DFT results

We ran r²SCAN on Au$_{2}$AgIn$_{2}$Sn [P$\bar{4}$m2, tetragonal] (-2.25% biaxial strain in the (001) plane) and found that its V/N is 23.0 Å^3/atom.

When LaAg4Zn2 [I4/mmm] is calculated with GGA-PBEsol, the V/N is 18.4 Å^3/atom.

When Rb2AuBr3Cl [Amm2] is calculated with r²SCAN, the V/N is 36.5 Å^3/atom.

We ran SG4 on Ag$_{6}$Ga [C2/m, monoclinic] and found that its V/N is 16.5 Å^3/atom.

When WMoRhCu [Pmmm, orthorhombic] is calculated with HSE, the V/N is 14.0 Å^3/atom.

When cobalt phosphoselenide (CoPSe) [Pmn2$_{1}$, orthorhombic] is calculated with HSE, the V/N is 14.7 Å^3/atom.

We ran GGA-PBEsol on alpha-calcium fluoride and found that its V/N is 13.3 Å^3/atom. When it is measured, the volume is 13.59 Å³/atom (diffraction).

We ran HSE on Pd$_{2}$In$_{3}$ [P$\bar{3}$m1, trigonal] (-1.2% uniaxial strain along [0001]) and found that its V/N is 19.9 Å^3/atom.

We ran rigid-ion Morse (force field) on silicon dioxide (SiO$_{2}$) [I$\bar{4}$2d, tetragonal] (remark: doubtful) and found that its V/N is 17.0 Å^3/atom. In experiments on SiO2 (P3121), the volume is 12.56 Å³/atom (diffraction).

We ran r²SCAN on ordered Ba$_{0.5}$Ca$_{0.5}$Te [R$\bar{3}$m, rhombohedral] and found that its V/N is 38.0 Å^3/atom.

We ran r²SCAN on MoSi2-type Au$_{2}$Al [I4/mmm, tetragonal] (+2% biaxial strain in the (110) plane) and found that its V/N is 16.6 Å^3/atom.

We ran r²SCAN on TiIrZnAl [F-43m] and found that its V/N is 14.3 Å^3/atom.

We ran GGA-PBEsol on Sc$_{2}$SbAsO$_{6}$ [R3m, rhombohedral] (+0.8% biaxial strain in the (10-10) plane) and found that its V/N is 14.6 Å^3/atom.

When ZrTi$_{2}$N$_{3}$ [P4/nmm, tetragonal] is calculated with r²SCAN, the V/N is 10.5 Å^3/atom.

When CdMg$_{2}$S$_{2}$Se [R3m, rhombohedral] (at 2 GPa) is calculated with GGA-PBEsol, the V/N is 23.6 Å^3/atom.

We ran r²SCAN+D3(BJ) on ZrSSe [P3m1, trigonal] (+1% biaxial strain in the (0001) plane) and found that its V/N is 24.5 Å^3/atom.